Computed values

We ran SCAN on wurtzite BP (+1% (0001) biaxial strain) and found that its direction-averaged hole mass m_h (harmonic mean) is 0.353 mₑ, its E_strain is 3.435 meV per atom and its mean biaxial stress (tension positive) is 4.761 GPa.

When unstrained CdO (rocksalt, Fm-3m) is measured, the highest zone-centre phonon is 262 cm⁻¹ (infrared measurements). We ran DFT-PBEsol on wurtzite CdO in P6_3mc (+1% (11-20) biaxial strain) (remark: without LO-TO splitting) and found that its highest-frequency Γ mode without LO–TO splitting is 438 cm-1.

We ran PET-MAD-S 1.6 (machine-learned potential) on ScInB2O6 in R-3 (uniaxial strain ε = +2.4% along [1-100]) and found that its E_strain is 4.150 meV per atom and its σ (uniaxial, tension positive) is 5.460 GPa.

When Cd6Se5Te in P3m1 is calculated with Stillinger-Weber (force field), the elastic stiffness coefficient c44 is 26.42 GPa, the Poisson's ratio from the Hill-averaged bulk and shear moduli is 0.266, the speed of sound (longitudinal, polycrystalline) is 3.905 km s⁻¹, the transverse wave speed c_T in a polycrystalline solid is 2.206 km s⁻¹ and the θ_D^el is 238.7 K.

As measured, WS2 (P63/mmc) has a band gap of 1.4 eV (2H, bulk, indirect). When WS2 in P6_3/mmc is calculated with HSE06@PBE, the calculated VBM–CBM gap is 1.34 eV.

In the lab, GaSb (F-43m) shows a formation enthalpy of -41.9 kJ/mol. When wurtzite GaSb in P63mc is calculated with DFT-PBEsol, the E_form is -0.12 eV atom⁻¹.

Experimentally, ZnGeN2 (Pna21) at ambient pressure has a volume of 11.40 Å³/atom (diffraction). We ran DFT-PBEsol on ZnGeN2 in R3m (at 2.5 GPa) and found that its mean atomic volume is 11.4 Å^3/atom.

When HfZrNbSe6 in P3m1 is calculated with revPBE, the DOS within ~0.2 eV of E_F is 0.329 states/eV per atom.